PBE run on KH2P (space group P21/m) finished: density = 1.419 g/cm³, mean distance to the nearest neighbour = 1.821 Å, lattice constant a = 5.426 Å, lattice constant b = 4.376 Å, lattice constant c = 7.120 Å, β of the conventional cell = 94.02 °
HSE03 run on TlH, nanosheet finished: calculated band gap = 0.20 eV
r2SCAN run on alpha-cristobalite SiO2 (space group P41212), (001) surface, 7.1 Å film finished: ionization potential = 8.44 eV [observed: SiO2 (amorphous): ionisation energy 9.4 eV]
MACE-MPA-0 (machine-learned potential) run on ordered Hg0.75Zn0.25Se0.5Te0.5 (space group Cm) finished: volume = 32.0 Å³/atom
PBEsol run on WMoSi4, (010) film, about 8 Å thick ({001} on the underlying tetragonal axes), with As for the outermost Si finished: calculated band gap = 0.00 eV
PBE run on RbAlHf2SO5 (space group Pmmm) finished: density = 5.844 g/cm³, mean distance to the nearest neighbour = 2.110 Å, lattice constant a = 4.665 Å, lattice constant b = 5.900 Å, lattice constant c = 6.003 Å, mean distance from O to its nearest neighbour = 1.945 Å
r2SCAN+D3(BJ) run on GaAlO3 (space group P1) finished: calculated widest gap near the Fermi level = 3.973 eV, calculated gap between filled and empty levels = 3.973 eV [observed: GaAlO3 (alloy, R-3c): band gap 6.45 eV (film, XPS energy-loss onset)]
MEAM (force field) run on fcc cobalt, (111) face, 10.0 Å thick finished: surface energy = 1.92 J/m2 [observed: Co (Fm-3m): mean surface energy 1.95 J/m² (solid at melting point)]
PBE run on ordered Sn0.5Ge0.5O2 (space group P21/c), (001) face, 10.3 Å thick finished: electron affinity = 6.17 eV
PBE run on aluminum nitride (AlN), (10-10) face, 8.1 Å thick finished: electron affinity = 3.06 eV [observed: AlN (P63mc): electron affinity 1.9 eV]
r2SCAN run on ordered ZnS0.4Te0.6 (space group R3m) finished: hole mass (harmonic mean over directions) = 0.278 m_e
LDA run on lithium arsenide (Li3As) (space group Pm-3m), (111) face, 9.1 Å thick finished: work function = 3.96 eV